DFT results

Task: estimate the MACE-MPA-0 (machine-learned potential) result for Ta5V4Mo [Cm, No. 8].
Answer: V/N 16 Å³ per atom

Task: estimate the r2SCAN result for Hf3Ti3GeSi2 [P-62m, No. 189].
Answer: V/N 17 Å³ per atom

Task: estimate the PET-OMat-S (machine-learned potential) result for Hg4N2ICl [P6_3/mmc, No. 194].
Answer: V/N 29 Å³ per atom

Q: What does r2SCAN give for Sr2ScBiO6 [R-3]?
A: The V/N is 14 Å³ per atom.

Q: What does PBEsol give for MgHfBi [Fmmm]?
A: The V/N is 24 Å³ per atom.

Q: What does r²SCAN+D3(BJ) give for Zr4Ni3PdBi4 [Fmm2, No. 42]?
A: The V/N is 22 Å³ per atom.

Task: estimate the MACE-MPA-0 (machine-learned potential) result for SnN2 [Pa-3].
Answer: V/N 12 Å³ per atom

Task: estimate the r2SCAN result for Sn2PbCdS4 [P4/mmm, No. 123].
Answer: V/N 24 Å³ per atom

Q: What does r²SCAN+SOC give for CaPdCuGa2 [I-4m2, No. 119]?
A: The V/N is 18 Å³ per atom.

Task: estimate the SevenNet-l3i5 (machine-learned potential) result for ScAg3AsPO8 [Cm, No. 8].
Answer: V/N 14 Å³ per atom

Q: What does r2SCAN give for ZrHg [P4/mmm, No. 123]?
A: The V/N is 21 Å³ per atom.
When it is measured, the volume is 20.65 Å³/atom (diffraction).

Task: estimate the PBEsol result for HoVO4 [I41/a].
Answer: V/N 12 Å³ per atom
When HoVO4 (I41/amd) is measured, the volume is 13.30 Å³/atom (diffraction).

Q: What does r2SCAN give for Cu2ZnIn2SeS4 [Cm, No. 8]?
A: The V/N is 22 Å³ per atom.

Q: What does LDA give for Ga3AlPN2As [Pm]?
A: The V/N is 16 Å³ per atom.

Task: estimate the HSE06 result for CuIn2 [Fm-3m, No. 225].
Answer: V/N 21 Å³ per atom

Task: estimate the PET-OMat-S (machine-learned potential) result for Cd4Mg3ZnS2Te6 [Cm, No. 8].
Answer: V/N 32 Å³ per atom

Task: estimate the PET-OMAD-S+D3(BJ) (machine-learned potential) result for SbTeSe [P-1, No. 2] (remark: doubtful).
Answer: V/N 26 Å³ per atom

Task: estimate the r2SCAN result for Fr5AuBr4 [I4/mmm, No. 139].
Answer: V/N 52 Å³ per atom

Q: What does PET-MAD-S 1.6 (machine-learned potential) give for Zr2ZnIn [P4/mmm]?
A: The V/N is 20 Å³ per atom.

Task: estimate the PBEsol result for SrPt2CuGa [I-4m2].
Answer: V/N 19 Å³ per atom

Task: estimate the HSE06 result for RuNi2Pt2Pd [I-4m2, No. 119] (remark: doubtful: the cells may be in different spin or electronic states, so their differences needn't come from the stated change).
Answer: V/N 14 Å³ per atom

Task: estimate the PBEsol result for Ba2ZnAsSb [Cmc2_1, No. 36].
Answer: V/N 32 Å³ per atom

Task: estimate the MACE-MPA-0 (machine-learned potential) result for Zr2FeRuCo8 [P-4m2, No. 115].
Answer: V/N 13 Å³ per atom

Task: estimate the r2SCAN result for PtCuO2 [R-3m, No. 166].
Answer: V/N 11 Å³ per atom